Within HSEsol, Be at the Ge position (Be(Ge)) in Hf₂Ge [No. 140] (substituted fraction x = 1/8) is found to have a density of states within about 0.4 eV of the Fermi level of 0.421 states/eV per atom.
Within SevenNet-l3i5 (machine-learned potential), WMo4Ge10 [Fmmm] (remark: without LO-TO splitting) is found to have a highest zone-center phonon of 265 cm-1.
MnFe₁₄Ge [No. 65] was studied in PBEsol, where its density of states within about 0.4 eV of the Fermi level equals 1.008 states/eV per atom, its spin polarisation near the Fermi level equals 23.43 % and its largest spin moment on one atom equals 2.268 μB.
Within r2SCAN+SOC, the (110) surface of Mg4Rh5Zn [P4/mmm] (4.3 Å film) (remark: doubtful: it includes the strain energy of another functional's geometry) is found to have a surface energy of 1.7 J/m2.
Within r2SCAN, Sr2PtZn [P21/m] is found to have a shortest distance between two atoms of 2.569 Å.
Within HSE06+D3(BJ), V substituting for Cu in CuSiO3 [Pmma] (12.5% V) (remark: not the ground state) is found to have a theoretical widest gap near the Fermi level of 2.560 eV, a theoretical gap between filled and empty levels of 0.059 eV, a net spin moment of the cell of 8 μB and a largest spin moment on one atom of 1.607 μB. As measured, undoped CuSiO3 (dehydrated dioptase, R-3) has a band gap of 3.52 eV (powder, 300 K, UV-VIS reflectance).
The (110) surface of HfPdAgAl [F-43m] (13.6 Å film) was studied in optB86b-vdW (remark: doubtful: it includes the strain energy of another functional's geometry), where its surface energy equals 1.6 J/m2.
Within HSE06, a neutral Ga-on-V antisite (site 2 of 2) in V3GaN [Cmcm] (30-atom cell, from the pure elements) (remark: doubtful: it includes the strain energy of another functional's geometry) is found to have a formation energy of 2.3 eV.
The (110) surface of Zr₅Ru₄Ni [No. 123] (9.1 Å thin film) was studied in HSE12s, where its work function equals 4.2 eV.
A slab model of the (010) surface of Ru₃Ga₂Al (approx. thickness: 13 Å, orientation: {110} (parent cubic basis)) was studied in vdW-DF3-opt1, where its density of states within about 0.2 eV of the Fermi level equals 1.019 states/eV per atom.
Within r2SCAN+rVV10, a neutral vacancy on the Ti sublattice (V(Ti)) in Ti₆Rh₇Al₁₆ [No. 225] (relative to the pure elements, supercell of 29 atoms) is found to have a formation energy of 2.9 eV.
Within r2SCAN+SOC, SrAg₂GaSn [No. 44] is found to have a density of states within about 0.4 eV of the Fermi level of 0.398 states/eV per atom.
Within HSE12, Ga at the Zn position (Ga(Zn)) in BaZnSe₂ [No. 84] (substituted fraction x = 1/8) is found to have a theoretical widest gap near the Fermi level of 2.142 eV, a theoretical gap between filled and empty levels of 0.626 eV, a net spin moment of the cell of 1 μB and a largest spin moment on one atom of 0.210 μB.
MoPt₃ [No. 139] was studied in BLYP, where its density of states within about 0.2 eV of the Fermi level equals 0.781 states/eV per atom and its mean Fermi velocity equals 4.332 10⁵ m/s.
Within rSCAN, NbV₂B₆ [No. 166] (remark: doubtful: it includes the strain energy of another functional's geometry) is found to have an energy of mixing from VB2 and NbB2 in the P6/mmm structure of 36.19 meV/atom.
AgSi2Bi3 [Cc] was studied in PBEsol, where its formation energy equals 0.4 eV/atom.
Within BLYP+D3(BJ), Li at the Sn position (Li(Sn)) in Ruddlesden-Popper barium orthostannate (substituted fraction x = 1/5) (remark: doubtful: it includes the strain energy of another functional's geometry) is found to have a substitution energy of 3.9 eV.
Within PBEsol, TaV₂Ge₆ [No. 21] is found to have a bulk modulus of 155 GPa.
Within HISS, Y₃Ir₇Ni₂ [No. 12] is found to have a density of states within about 0.4 eV of the Fermi level of 0.551 states/eV per atom.
Within rVV10, a sheet of HfTiV2Se8 [C2/m] (2 layers) is found to have a magnetic moment of 0.2 μB/atom.
Ta₂W₄Ga₇B [No. 5] was studied in PET-OMAD-S (machine-learned potential), where its formation energy equals 0.2 eV/atom.
Within mBEEF, the (110) surface of MgPtPdAl [No. 216] (13.1 Å thin film) is found to have a density of states within about 0.2 eV of the Fermi level of 0.414 states/eV per atom.
Within r2SCAN, A15 tantalum is found to have a volume of 19 Å³/atom. When Ta (P-421m) is measured, the volume is 18.34 Å³/atom (diffraction).
Sc₂TiZnN [No. 123] was studied in HSE06, where its theoretical band gap equals 0.0 eV.